First-principles data

| crystal | space group | case | method | remark | result | experimental value |
|---|---|---|---|---|---|---|
| CdCl$_2$ (cadmium(II) chloride) | R$\bar{3}$m | at 3 GPa | HSE06@PBE | - | calculated E$_{gap}$ 4.70 eV | CdCl2 (R-3m) at ambient pressure: band gap 6.4 eV (single crystal, near-normal-incidence reflectance) |
| B2NP | P3m1 | +1.6% uniaxial strain along [1-100] | GFN1-xTB (tight binding) | - | average volume per atom 9.1 A^3/atom | - |
| HfZrTiN$_3$ | I4mm | - | SevenNet-0 (machine-learned potential) | without LO-TO splitting | ω$_{max}$(Γ) 566 cm⁻¹ | - |
| Ga2AlP3 | I-4m2 | - | PET-OMAD-S (machine-learned potential) | without LO-TO splitting | ω$_{max}$(Γ) 437 cm⁻¹ | - |
| B1 calcium selenide | - | at 1.5 GPa | PBEsol | - | average electron effective mass 0.36 m_e | - |
| fcc platinum | - | at 6 GPa | r2SCAN | - | dimensionless electron–phonon coupling λ$_{el}$-ph 0.633; electronic mean free path ℓ at room temperature 5.662 nm | Pt (Fm-3m) at ambient pressure: electron–phonon coupling constant 0.6 (empirical, from tunnelling, Tc and specific heat) |
| MgNiSb | F$\bar{4}$3m | in the MgPdSb lattice | LAK | - | net magnetization 0.00 μB per atom | - |
| LiAgGe | P6$_3$/mmc | - | MACE-MPA-0 (machine-learned potential) | - | wavenumber of the lowest-lying optical phonon at the Brillouin zone centre (negative if imaginary) 35.08 cm⁻¹ | - |
| face-centered cubic titanium | - | - | MS2 | - | density of states N(E) averaged over approximately E$_F$ ± 0.2 eV 1.565 states/eV per atom; mean Fermi velocity ⟨v$_F$⟩ 3.438 10⁵ m/s | - |
| K$_2$S (dipotassium sulfide) | Fm$\bar{3}$m | - | PBEsol | - | calculated density 1.870 g/cm^3; mean nearest-neighbour (NN) spacing 3.168 angstrom; lattice constant a 7.316 angstrom; average nearest-neighbor distance at the 8-coordinate S site 3.168 angstrom | density 1.805 g/cm³ (C1 (antifluorite)), a = 7.39 Å (fluorite, X-ray diffraction) |
| GaAl$_2$N$_2$As | I$\bar{4}$m2 | - | PET-OMAD-S (machine-learned potential) | - | average volume per atom 14.1 A^3/atom | - |
| FeSb | P63/mmc | - | PBE | not the ground state | net magnetization 0.66 μB per atom | - |